Relaxed structures from a DFT study of Fe on Mg's site in MgF2 (P42/mnm)

They can include metastable forms and reference structures, such as a clean host or a free molecule. Learned potentials proposed many of the starting structures, and made any amorphous part.

A periodic cell (F52FeMg25, charge +3, net moment 1 μB), relaxed in DD-RSH-CAM with forces of up to 0.39 eV/Å left:
78
Lattice="9.2388 0 -3.0447 0 4.6194 -9.1341 4.6194 9.2388 0" pbc="T T T"
F 8.409 5.469 -10.863
Mg 6.829 7.013 -10.725
F 10.178 8.304 -10.652
F 10.128 12.915 -10.695
F 8.398 10.098 -10.622
Mg 11.474 11.485 -10.564
F 5.998 5.944 -9.299
Mg 4.59 4.566 -9.167
F 10.63 6.026 -9.159
F 7.803 7.742 -9.157
F 12.471 12.505 -9.179
Mg 9.243 4.652 -9.053
F 1.236 5.843 -9.13
F 3.157 7.768 -9.141
Mg 4.578 9.239 -9.133
Mg 9.263 9.158 -9.109
F 6.037 10.611 -9.103
F 7.838 12.404 -9.11
F 10.655 10.628 -9.044
Mg 6.746 6.762 -7.778
F 5.448 13.03 -7.802
F 5.557 3.762 -7.614
F 3.715 5.537 -7.643
F 8.305 5.566 -7.584
F 5.525 8.293 -7.616
F 8.379 10.061 -7.553
F 3.694 10.151 -7.625
F 13 10.175 -7.621
Mg 7.013 11.441 -7.615
Mg 11.624 11.63 -7.609
Mg 2.38 6.975 -7.545
F 10.153 8.315 -7.543
F 3.185 3.212 -6.132
Mg 4.584 4.628 -6.107
Mg 9.267 4.614 -6.065
F 10.632 6.029 -6.117
F 6.044 6.061 -6.092
F 3.226 7.853 -6.05
F 7.894 7.857 -6.087
Mg 4.608 9.255 -6.113
Mg 9.502 9.445 -6.075
F 6.021 10.643 -6.13
F 7.891 3.254 -6.05
F 10.813 10.747 -6.048
Mg 2.296 2.297 -4.604
F 0.889 3.716 -4.575
F 5.516 3.816 -4.56
F 3.716 5.56 -4.577
F 8.337 5.573 -4.558
Mg 2.326 6.933 -4.562
Mg 11.503 6.896 -4.625
F 5.575 8.314 -4.599
F 10.158 8.342 -4.591
F 8.34 10.105 -4.635
Mg 6.904 2.484 -4.534
F 10.165 3.713 -4.54
F 8.425 0.852 -4.371
Mg 6.769 6.753 -4.406
F 6.016 1.437 -3.1
F 3.196 3.208 -3.108
Mg 4.641 9.241 -3.134
Mg 9.2 9.22 -3.054
F 1.4 1.38 -3.036
F 7.84 3.258 -3.029
Mg 4.532 4.633 -3.033
Mg 9.296 4.633 -3.028
F 10.697 6.093 -3.041
F 7.757 7.787 -3.021
F 3.244 7.865 -3.009
F 12.629 8.028 -3.049
F 5.941 6.012 -2.887
Mg 2.361 2.348 -1.601
F 3.657 0.866 -1.538
F 5.434 3.718 -1.522
F 3.656 5.536 -1.494
Mg 7.016 6.822 -1.455
F 5.463 8.4 -1.323
Fe 0.01 0.001 -0.006

A periodic cell (F52FeMg25, charge +3, net moment 3 μB), relaxed in DD-RSH-CAM with forces of up to 0.27 eV/Å left:
78
Lattice="9.2388 0 -3.0447 0 4.6194 -9.1341 4.6194 9.2388 0" pbc="T T T"
F 8.374 5.501 -10.788
Mg 6.84 6.998 -10.716
F 10.178 8.311 -10.651
F 10.128 12.91 -10.693
F 8.398 10.106 -10.622
Mg 11.447 11.462 -10.539
F 5.979 5.951 -9.29
Mg 4.587 4.57 -9.167
F 10.639 6.034 -9.159
F 12.462 12.492 -9.181
Fe 0.004 4.625 -9.129
Mg 9.234 4.66 -9.059
F 1.233 5.839 -9.134
F 3.151 7.764 -9.14
F 7.788 7.753 -9.144
Mg 4.588 9.24 -9.131
Mg 9.243 9.152 -9.103
F 6.026 10.63 -9.105
F 7.824 12.417 -9.108
F 10.639 10.616 -9.027
Mg 6.739 6.764 -7.777
F 5.473 13.01 -7.752
F 5.551 3.766 -7.618
F 3.706 5.541 -7.639
F 8.294 5.568 -7.588
F 5.513 8.293 -7.613
F 3.688 10.15 -7.62
F 12.999 10.178 -7.618
Mg 7.006 11.449 -7.608
Mg 11.621 11.631 -7.606
Mg 2.397 7 -7.52
F 10.148 8.316 -7.539
F 8.374 10.065 -7.55
F 3.194 3.21 -6.126
F 7.887 3.25 -6.054
Mg 4.587 4.625 -6.106
Mg 9.258 4.609 -6.075
F 10.623 6.017 -6.132
F 6.048 6.064 -6.091
F 7.911 7.869 -6.084
Mg 4.619 9.26 -6.102
Mg 9.498 9.446 -6.074
F 6.024 10.64 -6.126
F 10.802 10.754 -6.053
F 3.235 7.867 -6.034
Mg 2.296 2.295 -4.608
F 0.885 3.714 -4.582
F 5.525 3.812 -4.564
F 3.723 5.562 -4.576
F 8.343 5.567 -4.564
Mg 2.324 6.934 -4.562
Mg 11.481 6.868 -4.649
F 5.586 8.308 -4.597
F 10.17 8.339 -4.594
F 8.345 10.104 -4.63
Mg 6.913 2.47 -4.536
F 10.169 3.711 -4.547
F 8.415 0.87 -4.425
Mg 6.777 6.748 -4.409
F 6.026 1.423 -3.099
F 3.209 3.22 -3.126
F 12.638 8.029 -3.057
Mg 4.651 9.235 -3.139
Mg 9.203 9.215 -3.057
F 1.407 1.393 -3.035
F 7.85 3.245 -3.027
Mg 4.55 4.631 -3.036
Mg 9.287 4.633 -3.031
F 10.702 6.093 -3.039
F 7.77 7.781 -3.033
F 3.239 7.854 -3.007
F 5.953 6 -2.894
Mg 2.387 2.371 -1.626
F 3.652 0.866 -1.542
F 5.435 3.711 -1.519
F 3.658 5.532 -1.495
Mg 7.005 6.839 -1.465
F 5.492 8.376 -1.393

A periodic cell (F52FeMg25, charge +2, net moment 2 μB), relaxed in DD-RSH-CAM with forces of up to 0.37 eV/Å left:
78
Lattice="9.2388 0 -3.0447 0 4.6194 -9.1341 4.6194 9.2388 0" pbc="T T T"
F 8.406 5.457 -10.85
Mg 6.829 7.024 -10.665
F 10.175 8.29 -10.675
F 10.163 12.946 -10.667
F 8.405 10.097 -10.643
Mg 11.483 11.492 -10.562
F 6.057 6.014 -9.171
F 10.629 5.998 -9.175
F 7.851 7.781 -9.169
F 12.462 12.474 -9.157
Mg 4.642 4.618 -9.139
F 1.233 5.842 -9.134
F 3.152 7.784 -9.145
Mg 9.277 9.167 -9.119
Mg 4.59 9.253 -9.135
F 6.043 10.644 -9.142
F 10.651 10.61 -9.076
F 7.844 12.436 -9.145
Mg 9.236 4.616 -9.038
F 5.454 13.015 -7.806
F 5.524 3.716 -7.605
F 3.697 5.535 -7.647
F 8.323 5.507 -7.594
Mg 6.924 6.931 -7.607
F 5.501 8.336 -7.642
F 10.16 8.296 -7.591
F 8.383 10.086 -7.613
F 3.702 10.173 -7.628
F 12.972 10.171 -7.622
Mg 7.038 11.452 -7.641
Mg 11.543 11.552 -7.576
Mg 2.383 6.975 -7.541
F 3.175 3.236 -6.144
Mg 4.6 4.648 -6.107
Mg 9.223 4.599 -6.064
F 6.02 6.035 -6.092
F 10.637 5.997 -6.121
F 7.841 7.823 -6.086
F 3.224 7.861 -6.056
Mg 9.26 9.21 -6.07
Mg 4.638 9.258 -6.114
F 6.024 10.679 -6.143
F 7.838 3.179 -6.035
F 10.686 10.621 -6.034
Mg 2.318 2.306 -4.602
F 0.889 3.687 -4.556
F 5.478 3.772 -4.565
F 3.701 5.561 -4.586
Mg 2.311 6.928 -4.567
Mg 6.936 6.927 -4.571
Mg 11.479 6.882 -4.637
F 5.537 8.352 -4.583
F 8.337 10.141 -4.572
Mg 6.822 2.405 -4.538
F 10.159 3.685 -4.55
F 8.36 5.521 -4.536
F 10.164 8.322 -4.53
F 8.402 0.846 -4.368
F 3.21 3.248 -3.102
Mg 4.585 4.691 -3.058
Mg 4.624 9.242 -3.138
F 1.398 1.384 -3.021
F 6.019 1.42 -3.033
F 7.818 3.211 -3.035
Mg 9.271 4.604 -3.043
F 6.012 6.076 -3.008
F 10.709 6.073 -3.033
F 7.805 7.841 -3.006
F 3.23 7.86 -3.003
F 12.625 8.018 -3.041
Mg 9.219 9.24 -3.039
Mg 2.378 2.365 -1.617
F 3.698 0.911 -1.511
F 5.456 3.759 -1.535
F 3.686 5.567 -1.502
Mg 7.033 6.832 -1.512
F 5.455 8.4 -1.33
Fe 4.624 9.234 -0.004

A periodic cell (F52FeMg25, charge +2, net moment 4 μB), relaxed in DD-RSH-CAM with forces of up to 0.21 eV/Å left:
78
Lattice="9.2388 0 -3.0447 0 4.6194 -9.1341 4.6194 9.2388 0" pbc="T T T"
Fe 9.238 4.621 -12.173
F 8.377 5.475 -10.783
Mg 6.84 7.006 -10.657
F 10.178 8.298 -10.67
F 10.166 12.945 -10.662
F 8.4 10.105 -10.645
Mg 11.46 11.471 -10.542
F 6.037 6.024 -9.159
F 10.639 6.013 -9.173
F 7.837 7.792 -9.16
F 12.452 12.458 -9.154
Mg 4.638 4.623 -9.137
F 1.221 5.837 -9.136
F 3.151 7.781 -9.145
Mg 9.258 9.166 -9.112
Mg 4.599 9.258 -9.136
F 10.635 10.604 -9.061
F 6.034 10.66 -9.146
F 7.837 12.446 -9.147
Mg 9.234 4.616 -9.046
F 5.479 12.996 -7.748
F 5.522 3.721 -7.611
F 3.689 5.538 -7.639
F 8.317 5.503 -7.6
Mg 6.92 6.93 -7.604
F 5.494 8.34 -7.636
F 10.154 8.297 -7.591
F 8.365 10.091 -7.612
F 3.696 10.17 -7.625
F 12.971 10.172 -7.618
Mg 7.025 11.472 -7.634
Mg 11.539 11.552 -7.568
Mg 2.402 6.999 -7.524
F 3.19 3.232 -6.136
Mg 4.608 4.641 -6.104
Mg 9.213 4.592 -6.074
F 6.018 6.036 -6.09
F 10.629 5.985 -6.135
F 7.842 7.823 -6.087
Mg 9.254 9.216 -6.073
Mg 4.647 9.265 -6.103
F 6.025 10.675 -6.138
F 7.835 3.181 -6.039
F 3.232 7.871 -6.044
F 10.672 10.626 -6.042
Mg 11.456 6.857 -4.654
Mg 2.321 2.305 -4.611
F 0.889 3.686 -4.561
F 10.166 3.688 -4.553
F 5.497 3.765 -4.567
F 3.707 5.562 -4.586
Mg 2.311 6.929 -4.566
Mg 6.943 6.925 -4.574
F 5.546 8.352 -4.578
F 8.337 10.136 -4.566
Mg 6.838 2.384 -4.542
F 8.367 5.516 -4.541
F 10.172 8.319 -4.539
F 8.384 0.858 -4.43
F 3.226 3.253 -3.118
Mg 4.604 4.689 -3.067
Mg 4.626 9.242 -3.136
F 1.411 1.398 -3.022
F 6.021 1.412 -3.031
F 7.826 3.2 -3.032
Mg 9.262 4.599 -3.042
F 6.021 6.067 -3.018
F 10.711 6.075 -3.031
F 3.224 7.843 -3.003
F 7.821 7.836 -3.018
F 12.641 8.019 -3.045
Mg 9.225 9.234 -3.041
Mg 2.402 2.389 -1.635
F 3.693 0.911 -1.517
F 5.461 3.753 -1.532
F 3.684 5.561 -1.509
Mg 7.021 6.852 -1.522
F 5.479 8.385 -1.392
